Al$_3$P$_2$As (I$\bar{4}$m2) by MACE-MPA-0 (machine-learned potential) -> formation energy -0.58 eV/atom
Ca-Mg-Ni compound CaMgNi$_4$ (F$\bar{4}$3m) by DFT (r2SCAN) -> formation energy -0.13 eV/atom
Sr$_2$TiZrO$_6$ (strontium titanium zirconium oxide) (C2/m) by hybrid DFT (HSE06) -> formation energy -3.34 eV/atom
Au$_3$VTe$_4$ (gold vanadium telluride) (P$\bar{4}$3m) by TM -> formation energy -0.07 eV/atom
full-Heusler TiNi$_2$Sn by DFT (PBEsol) -> formation energy -0.49 eV/atom [lab value: formation enthalpy -187 kJ/mol (298 K, direct reaction calorimetry)]
Hf3ZrBi2P2 (P3m1) by SCAN+rVV10 -> formation energy -0.97 eV/atom
Ca2CdSO6 (R-3) by SCAN+rVV10 -> formation energy -2.11 eV/atom
Zn-Sc-Os compound Zn$_3$Sc$_2$Os (P4/mmm) by SevenNet-0 (machine-learned potential) -> formation energy -0.41 eV/atom
Mg$_5$HgS$_2$Te$_4$ (P3m1) by DFT (PBEsol) -> formation energy -0.86 eV/atom
Na$_2$RuBr$_6$ (sodium ruthenium bromide) (R$\bar{3}$) by DFT (PBEsol) (remark: doubtful: it includes the strain energy of another functional's geometry) -> formation energy -0.96 eV/atom
Ba3STe2 (P-3m1) by DFT (PBEsol) -> formation energy -1.87 eV/atom
Cs2BaSrCl6 (P4/m) by rSCAN (remark: doubtful: it includes the strain energy of another functional's geometry) -> formation energy -2.59 eV/atom
Hf$_4$SnPN$_2$ (P$\bar{6}$m2) by DFT (r2SCAN) -> formation energy -1.32 eV/atom
Li-Ir-Cu compound Li$_4$IrCu (I422) by DFT (PBEsol) -> formation energy 0.03 eV/atom
Cd$_4$ZnS$_5$ (cadmium zinc sulfide) (I$\bar{4}$m2) by DFT (PBEsol) -> formation energy -0.67 eV/atom
Mg$_3$Zn$_2$O$_5$ (magnesium zinc oxide) (I4/mmm) by DFT (r2SCAN) -> formation energy -2.45 eV/atom
Al$_2$PAs (R$\bar{3}$m) by PET-OMat-S (machine-learned potential) -> formation energy -0.28 eV/atom
NaGaPH (P3m1) by DFT (LDA) -> formation energy -0.41 eV/atom
Sn$_4$Se$_3$S$_3$ (P2/m) by rVV10 -> formation energy -0.43 eV/atom
ZrTi$_2$B$_2$ (zirconium titanium boride) (I4/mmm) by RPA@r²SCAN (remark: doubtful: it includes the strain energy of another functional's geometry) -> formation energy -0.47 eV/atom
YAu$_3$B$_2$ (yttrium gold boride) (P6/mmm) by AM05 (remark: doubtful: it includes the strain energy of another functional's geometry) -> formation energy 0.10 eV/atom
Al$_5$Bi$_2$AsSe$_3$ (Pmm2) by DFT (r2SCAN) -> formation energy -0.51 eV/atom
La2Co5NiCu4 (Cmmm) by DFT (r2SCAN) -> formation energy -0.06 eV/atom
NaBiS2 (Pm) by DFT (PBEsol) -> formation energy -0.70 eV/atom
NaInRuH6 (P312) by RPA@r²SCAN -> formation energy -0.06 eV/atom
Na$_2$Ga$_2$Se$_3$Te (C2) by PET-OMat-S (machine-learned potential) -> formation energy -0.79 eV/atom
Ba-Pt-Zn compound BaPt$_2$Zn$_2$ (I4/mmm) by hybrid DFT (HSE06) -> formation energy -0.71 eV/atom
Ca$_2$Zn$_3$STe$_4$ (R3m) by DFT (PBEsol) -> formation energy -0.84 eV/atom
Li$_2$PbGeCl$_6$ (R3) by DFT (LDA) -> formation energy -1.71 eV/atom
SrCuCl$_4$ (strontium copper chloride) (I4/mcm) by TM (remark: not the ground state) -> formation energy -1.59 eV/atom
CsRbAuF$_6$ (cesium rubidium gold fluoride) (Cm) by DFT (PBEsol) -> formation energy -1.87 eV/atom
Ba-Ru-Sn compound BaRu$_2$Sn (R$\bar{3}$m) by r²SCAN+D3(BJ)-ATM -> formation energy -0.03 eV/atom